Simulation summary

Al₂TiIn₃Sb₆ (Pmm2)
functional: HSE06 hybrid DFT
volume: 32.7 Å³ per atom

brownmillerite In₂Sr₂O₅ (Ima2), -1.6% uniaxial strain along [100]
functional: r2SCAN+D3(BJ)+SOC
volume: 15.4 Å³ per atom
lab value: unstrained In2Sr2O5 (Ima2): volume 15.46 Å³/atom (diffraction)

ZrTe (P-6m2), +2.4% biaxial strain in the (10-10) plane
functional: rev-vdW-DF2
volume: 24.5 Å³ per atom
lab value: unstrained ZrTe (P-6m2): volume 23.68 Å³/atom (diffraction)

GaBiSO₆ (P312)
functional: optB86b-vdW
volume: 11.4 Å³ per atom

AuPdCa₂ (Fm3̄m)
functional: PET-OMAD-S (machine-learned potential)
volume: 21.8 Å³ per atom

AlGaAsSb (Pmc2₁)
functional: HSE06 hybrid DFT
volume: 25.9 Å³ per atom

Cu₂MgGeSe₄ (I4̄2m)
functional: HSE06 hybrid DFT
volume: 22.8 Å³ per atom

AlCdAgTe₃ (Cm)
functional: HSE06 hybrid DFT
volume: 32.4 Å³ per atom

copper monoxide (P4₂/mmc), -1.6% uniaxial strain along [100]
functional: PET-MAD-S 1.6 (machine-learned potential)
volume: 10.6 Å³ per atom
lab value: unstrained CuO (C2/c): volume 10.13 Å³/atom (diffraction)

W₂NiCoAs₄ (P3̄m1)
functional: rMS-RPBEl
volume: 14.9 Å³ per atom

InCd₂AgS₄ (I4̄2m), at 3 GPa
functional: HSE06 hybrid DFT
volume: 24.0 Å³ per atom

C3Ge2Si (Imm2)
functional: DFT (PBEsol)
volume: 11.7 Å³ per atom